Within r²SCAN+rVV10, Pb₂CdO₂BrCl (P1̄) is found to have a density of 7.209 g/cm³, a mean distance to the nearest neighbour of 2.378 Å, a lattice constant a of 6.459 Å, a lattice constant b of 7.076 Å, a lattice constant c of 7.683 Å and a mean distance from Cl to its 2 nearest neighbours of 2.726 Å. Within DFT-PBEsol, Ag₄Hg₂Sn₂SeS₃Te₄ (Cm) is found to have a density of 6.370 g/cm³, a mean distance to the nearest neighbour of 2.570 Å, a lattice constant a of 12.21 Å, a lattice constant b of 8.821 Å, a lattice constant c of 8.501 Å and a β of the conventional cell of 90.01 °. GaB₂N₃ (Amm2) was studied in r²SCAN+rVV10, where its density equals 3.657 g/cm³, its mean distance to the nearest neighbour equals 1.518 Å, its lattice constant a equals 6.300 Å, its lattice constant b equals 8.164 Å, its lattice constant c equals 4.710 Å and its mean distance from B to its 3 nearest neighbours equals 1.460 Å. HfTi₂S₃Se₃ (Cm) was studied in HSE06+D3, where its density equals 5.118 g/cm³, its mean distance to the nearest neighbour equals 2.467 Å, its lattice constant a equals 18.35 Å, its lattice constant b equals 3.540 Å, its lattice constant c equals 6.065 Å and its β of the conventional cell equals 90.11 °. Within DFT-r2SCAN, Mg₂PdAu₃Zn₁₀ (Cm) is found to have a density of 9.140 g/cm³, a mean distance to the nearest neighbour of 2.626 Å, a lattice constant a of 10.31 Å, a lattice constant b of 8.467 Å, a lattice constant c of 6.100 Å and a β of the conventional cell of 107.3 °. Ba3SrSi8 (P-3m1) was studied in DFT-r2SCAN, where its density equals 3.998 g/cm³, its mean distance to the nearest neighbour equals 2.711 Å, its lattice constant a equals 8.072 Å, its lattice constant c equals 5.330 Å, its mean distance from Ba to its 6 nearest neighbours equals 3.288 Å and its mean distance from Sr to its 6 nearest neighbours equals 3.235 Å. HfZr₂TiS₆O₂ (C2) was studied in DFT-HSE06, where its density equals 3.954 g/cm³, its mean distance to the nearest neighbour equals 2.193 Å, its lattice constant a equals 6.972 Å, its lattice constant b equals 10.96 Å, its lattice constant c equals 6.962 Å and its β of the conventional cell equals 90.51 °. W₂Mo₂Ru₁₀AgIr (Imm2) was studied in DFT-r2SCAN, where its density equals 13.68 g/cm³, its mean distance to the nearest neighbour equals 2.655 Å, its lattice constant a equals 5.497 Å, its lattice constant b equals 8.729 Å, its lattice constant c equals 9.466 Å and its mean distance from Ag to its 12 nearest neighbours equals 2.746 Å. Zr3TiB2 (Cm) was studied in DFT-r2SCAN, where its density equals 5.943 g/cm³, its mean distance to the nearest neighbour equals 2.274 Å, its lattice constant a equals 12.22 Å, its lattice constant b equals 3.222 Å, its lattice constant c equals 4.963 Å and its β of the conventional cell equals 101.1 °. RuRhCr₂P₄ (Pm) was studied in DFT-PBEsol (remark: not the ground state), where its density equals 7.131 g/cm³, its mean distance to the nearest neighbour equals 2.301 Å, its lattice constant a equals 5.388 Å, its lattice constant b equals 3.083 Å, its lattice constant c equals 6.054 Å and its β of the conventional cell equals 90.26 °. Within DFT-r2SCAN, γ-CsPbCl₃ is found to have a density of 4.400 g/cm³, a mean distance to the nearest neighbour of 2.966 Å, a lattice constant a of 9.314 Å, a lattice constant b of 4.456 Å, a lattice constant c of 16.24 Å and a mean distance from Cl to its nearest neighbour of 2.859 Å. In the lab, it shows a density of 4.24 g/cm³ (orthorhombic, 298 K) and a = 7.914 Å (powder XRD, on the paper's own axes). Within DFT-PBEsol, CaZnCl₄ (I4₁/a) is found to have a density of 3.019 g/cm³, a mean distance to the nearest neighbour of 2.365 Å, a lattice constant a of 6.286 Å, a lattice constant c of 13.77 Å and a mean distance from Ca to its 8 nearest neighbours of 2.864 Å. La₈As₄SbP₃ (I4/mmm) was studied in DFT-r2SCAN, where its density equals 5.679 g/cm³, its mean distance to the nearest neighbour equals 3.067 Å, its lattice constant a equals 8.761 Å, its lattice constant c equals 12.39 Å, its mean distance from Sb to its 6 nearest neighbours equals 3.177 Å and its mean distance from P to its 6 nearest neighbours equals 3.071 Å. Within DFT-r2SCAN, La4Y2Sn3N2 (Imm2) is found to have a density of 5.966 g/cm³, a mean distance to the nearest neighbour of 2.638 Å, a lattice constant a of 4.898 Å, a lattice constant b of 4.907 Å, a lattice constant c of 25.88 Å and a mean distance from La to its nearest neighbour of 2.480 Å. Within DFT-HSE06, Rb₄Cu₃AuO₈ (Cm) is found to have a density of 4.359 g/cm³, a mean distance to the nearest neighbour of 2.076 Å, a lattice constant a of 9.738 Å, a lattice constant b of 11.15 Å, a lattice constant c of 6.493 Å and a β of the conventional cell of 112.0 °. Nb₃Mo₂CrC₄N₂ (C2/m) was studied in DFT-PBEsol (remark: not the ground state; doubtful), where its density equals 8.009 g/cm³, its mean distance to the nearest neighbour equals 2.155 Å, its lattice constant a equals 12.35 Å, its lattice constant b equals 2.915 Å, its lattice constant c equals 7.559 Å and its β of the conventional cell equals 114.1 °. GeBi₂Te₄ (I4̄m2) was studied in DFT-r2SCAN, where its density equals 7.065 g/cm³, its mean distance to the nearest neighbour equals 3.046 Å, its lattice constant a equals 6.205 Å, its lattice constant c equals 12.22 Å and its mean distance from Bi to its 6 nearest neighbours equals 3.114 Å. Measurements on GeBi2Te4 (trigonal, R-3m) find a density of 7.512 g/cm³ (X-ray density). Co₇RhZn₄B₄ (P1) was studied in DFT-r2SCAN, where its density equals 8.443 g/cm³, its mean distance to the nearest neighbour equals 2.092 Å, its lattice constant a equals 5.397 Å, its lattice constant b equals 5.777 Å, its lattice constant c equals 5.966 Å and its mean distance from Rh to its 3 nearest neighbours equals 2.100 Å. Within DFT-r2SCAN, SrBiCuS3 (Cmcm) is found to have a density of 5.556 g/cm³, a mean distance to the nearest neighbour of 2.554 Å, a lattice constant a of 3.995 Å, a lattice constant b of 13.03 Å, a lattice constant c of 10.48 Å and a mean distance from Sr to its 6 nearest neighbours of 3.060 Å. IrCoRhAl₄ (Amm2) was studied in DFT-r2SCAN, where its density equals 7.771 g/cm³, its mean distance to the nearest neighbour equals 2.510 Å, its lattice constant a equals 4.146 Å, its lattice constant b equals 5.696 Å, its lattice constant c equals 8.360 Å and its mean distance from Rh to its 12 nearest neighbours equals 2.655 Å. Within DFT-PBEsol, Li₃AlGa₂S₆ (Cm) is found to have a density of 2.982 g/cm³, a mean distance to the nearest neighbour of 2.406 Å, a lattice constant a of 6.136 Å, a lattice constant b of 10.62 Å, a lattice constant c of 6.804 Å and a β of the conventional cell of 107.6 °. HfZr₅C₃O₂ (Cm) was studied in DFT-r2SCAN, where its density equals 7.753 g/cm³, its mean distance to the nearest neighbour equals 2.261 Å, its lattice constant a equals 5.709 Å, its lattice constant b equals 9.857 Å, its lattice constant c equals 5.682 Å and its β of the conventional cell equals 109.7 °. Within DFT-r2SCAN, NiRhCo8Pt (Cm) is found to have a density of 10.77 g/cm³, a mean distance to the nearest neighbour of 2.471 Å, a lattice constant a of 12.96 Å, a lattice constant b of 3.603 Å, a lattice constant c of 5.661 Å and a β of the conventional cell of 105.0 °. Nb₄Fe₂NiPtSn₄ (I4̄) was studied in DFT-HSE06, where its density equals 9.332 g/cm³, its mean distance to the nearest neighbour equals 2.545 Å, its lattice constant a equals 6.003 Å, its lattice constant c equals 11.97 Å, its mean distance from Pt to its 8 nearest neighbours equals 2.664 Å and its mean distance from Ni to its 8 nearest neighbours equals 2.597 Å.